Simulation summary

Measurements on bulk NiSi (Pnma) find a band gap of 0 eV (a metal, no gap).
Task: estimate the vdW-DF-cx result for the (100) MnP-type nickel monosilicide surface in Pnma (10.2 Å film).
Answer: calculated VBM–CBM gap 0.0 eV

Q: What does rev-vdW-DF2 give for monoclinic Sn<sub>2</sub>Ge<sub>6</sub>S<sub>3</sub>Se<sub>5</sub> in Pm?
A: The calculated VBM–CBM gap is 0.8 eV.

In the lab, PtCu3 (disordered fcc (A1), Fm-3m) shows a band gap of 0 eV (metallic, no gap).
Task: estimate the PBE result for orthorhombic PtCu<sub>3</sub> in Pmmm.
Answer: calculated VBM–CBM gap 0.0 eV

When H2CdO2 (P-3m1) is measured, the band gap is 4.45 eV (nanostructure, 40 nm, optical absorption).
Task: estimate the HSE06@PBE result for hexagonal H<sub>2</sub>CdO<sub>2</sub>.
Answer: calculated VBM–CBM gap 3.2 eV